Computed values

compound & space group & system & functional & remark & result & lab value \\
\hline
Cl4 Cs2 I2 Nb1 & I4/mmm, No. 139 & - & HISS+SOC & doubtful: the average over energy may be far from the value at the Fermi level itself, and can even change the other way & mean density of states in a window of roughly ±0.2 eV centred on E$_F$ 0.560 states/eV per atom & - \\
Ge1 Hf1 Si1 W1 & P2$_1$/m, No. 11 & in the unit cell of HfTiSiGe & DFT-r2SCAN & - & mean density of states in a window of roughly ±0.2 eV centred on E$_F$ 0.447 states/eV per atom & - \\
Fe1 S6 V2 & C2/m, No. 12 & - & HSE06+D3(BJ) & doubtful & mean density of states in a window of roughly ±0.2 eV centred on E$_F$ 0.090 states/eV per atom & - \\
BiI (bismuth monoiodide) & F-43m, No. 216 & - & r2SCAN+D3(BJ) & - & mean density of states in a window of roughly ±0.2 eV centred on E$_F$ 1.246 states/eV per atom; mean Fermi velocity ⟨v$_F$⟩ 3.661 10⁵ m/s; ΔE relative to C2/m 1043 meV atom⁻¹ & - \\
Co3 Mn1 Sc2 & Cmmm, No. 65 & in the unit cell of Sc$_2$MnRh$_3$ & optB88-vdW & - & mean density of states in a window of roughly ±0.2 eV centred on E$_F$ 0.617 states/eV per atom; spin polarization around the Fermi energy 30.69 %; maximum local spin moment 3.054 μ_B & - \\
C3 Hf6 N1 & C2, No. 5 & - & SOGGA & - & mean density of states in a window of roughly ±0.2 eV centred on E$_F$ 0.407 states/eV per atom & - \\
Ti2ZnGa3 & Cmmm & - & HISS & - & mean density of states in a window of roughly ±0.2 eV centred on E$_F$ 0.270 states/eV per atom & - \\
Ag5 Sc1 & C2/m, No. 12 & under biaxial strain of +2% in the (010) plane & HSEsol & - & mean density of states in a window of roughly ±0.2 eV centred on E$_F$ 0.388 states/eV per atom; mean in-plane stress (negative in compression) 1.016 GPa & - \\
B2 TiAu & Pm-3m, No. 221 & under 2.5 GPa & r2SCAN+SOC & - & mean density of states in a window of roughly ±0.2 eV centred on E$_F$ 0.793 states/eV per atom; maximum local spin moment 0.805 μ_B; largest magnitude of the atomic orbital moment μ$_L$ 0.027 μ_B & TiAu (orthorhombic Pmma) at ambient pressure: ordered moment = 0.15 μB (for Ti, neutron diffraction) \\
Hg3 Mg1 S2 Se2 & R-3m, No. 166 & - & DFT-r2SCAN & - & mean density of states in a window of roughly ±0.2 eV centred on E$_F$ 0.383 states/eV per atom & - \\
Ta2SnTe4 & Imm2 & - & SOGGA & - & mean density of states in a window of roughly ±0.2 eV centred on E$_F$ 0.219 states/eV per atom & - \\
Al5 Pd1 Y1 & P4/mmm, No. 123 & uniaxial strain ε = +0.5% along [100] & DFT (LDA) & - & mean density of states in a window of roughly ±0.2 eV centred on E$_F$ 0.318 states/eV per atom & - \\
W3Mo2Ru3 & Pm & at 15 GPa & TM & - & mean density of states in a window of roughly ±0.2 eV centred on E$_F$ 0.950 states/eV per atom & - \\
Ba1 Ga2 Pb1 Zn1 & Imm2, No. 44 & - & PBEsol+D3(BJ) & - & mean density of states in a window of roughly ±0.2 eV centred on E$_F$ 0.286 states/eV per atom & - \\
Ge1 Pd1 Pt1 & P6$_3$mc, No. 186 & under biaxial strain of +2.4% in the (0001) plane & DFT-PBEsol & - & mean density of states in a window of roughly ±0.2 eV centred on E$_F$ 0.398 states/eV per atom; energy difference ΔE with respect to the unstrained lattice 10.61 meV atom⁻¹; mean in-plane stress (negative in compression) 4.299 GPa & - \\
Sr2PtNiO6 & R-3 & -0.5% biaxial strain in the (11-20) plane & DFT-PBEsol & - & mean density of states in a window of roughly ±0.2 eV centred on E$_F$ 0.560 states/eV per atom; energy difference ΔE with respect to the unstrained lattice 0.432 meV atom⁻¹; mean in-plane stress (negative in compression) -1.073 GPa & - \\